Calculated properties

## ordered HfTa<sub>1.5</sub>Nb<sub>0.5</sub>C<sub>3</sub> (Pm)
MACE-MPA-0 (machine-learned potential) results
bulk modulus B<sub>0</sub>: 342 GPa

## Pt (Fm-3m)
RPBE results
bulk modulus B<sub>0</sub>: 228 GPa
experiment: bulk modulus = 276.4 GPa (300 K, Vinet fit, shock compression)

## InAlP2 (P3m1)
r²SCAN results
bulk modulus B<sub>0</sub>: 78 GPa

## In<sub>2</sub>Ni<sub>3</sub>Au (P-6m2)
MACE-MPA-0 (machine-learned potential) results
bulk modulus B<sub>0</sub>: 97 GPa

## B<sub>4</sub>NP<sub>3</sub> (R3m)
PET-MAD-S 1.6 (machine-learned potential) results
bulk modulus B<sub>0</sub>: 193 GPa

## AlGa2P3 (P3m1)
MACE-MPA-0 (machine-learned potential) results
bulk modulus B<sub>0</sub>: 85 GPa

## Ag (elemental silver)
r²SCAN results
bulk modulus B<sub>0</sub>: 103 GPa
experiment: bulk modulus = 100 GPa (fcc, commercial purity)

## ordered Ta<sub>0.75</sub>Nb<sub>0.25</sub>C (I4/mmm)
PET-MAD-S 1.6 (machine-learned potential) results
bulk modulus B<sub>0</sub>: 252 GPa

## L12 FePd3 (Pm-3m)
EAM (force field) results
bulk modulus B<sub>0</sub>: 197 GPa
experiment: bulk modulus = 183 GPa (atomically ordered cubic (Cu3Au type), high-pressure powder neutron diffraction)

## Ni<sub>4</sub>LaNaSi<sub>2</sub> (P-6m2)
PET-OMat-S (machine-learned potential) results
bulk modulus B<sub>0</sub>: 69 GPa

## rhombohedral graphite (carbon), R-3m starting geometry (form 1)
LDA results
bulk modulus B<sub>0</sub>: 161 GPa
experiment: C (diamond, Fd-3m): bulk modulus = 443 GPa (polycrystal, CVD diamond)

## SrEuSe<sub>2</sub> (P4/mmm)
SevenNet-0 (machine-learned potential) results
bulk modulus B<sub>0</sub>: 43 GPa

## ordered In<sub>1.5</sub>Al<sub>0.5</sub>O<sub>3</sub> (R3)
GGA-PBE results
bulk modulus B<sub>0</sub>: 163 GPa

## In2GaAlO6 (P-6m2)
PBEsol+D3(BJ)-ATM results
bulk modulus B<sub>0</sub>: 198 GPa

## Ni<sub>6</sub>PtCoSi<sub>4</sub> (Pm)
MACE-MPA-0 (machine-learned potential) results
bulk modulus B<sub>0</sub>: 186 GPa

## NbSiC2 (P3m1)
GGA-PBEsol results
bulk modulus B<sub>0</sub>: 200 GPa

## OsPBi (Pmn2<sub>1</sub>)
PET-MAD-S 1.6 (machine-learned potential) results
bulk modulus B<sub>0</sub>: 147 GPa

## KCdCl<sub>3</sub> (potassium cadmium trichloride) (Pm-3m)
PBEsol+D3 results
bulk modulus B<sub>0</sub>: 42 GPa

## ordered Cs<sub>0.5</sub>Rb<sub>0.5</sub>F (P4/mmm)
GGA-PBE results
bulk modulus B<sub>0</sub>: 23 GPa

## PbPtS4 (P-3m1)
PBE+D3(BJ) results
bulk modulus B<sub>0</sub>: 49 GPa

## Cd3CS (Pmmm)
SevenNet-l3i5 (machine-learned potential) results
bulk modulus B<sub>0</sub>: 56 GPa

## SnAu3 (I4/mmm)
GGA-PBEsol results
bulk modulus B<sub>0</sub>: 128 GPa

## ordered In<sub>0.25</sub>Ga<sub>0.75</sub>S (P3m1)
PET-OMat-S+D3(BJ) (machine-learned potential) results
bulk modulus B<sub>0</sub>: 33 GPa

## Zn<sub>2</sub>Mg<sub>5</sub>O<sub>7</sub> (R-3m)
SevenNet-l3i5 (machine-learned potential) results
bulk modulus B<sub>0</sub>: 150 GPa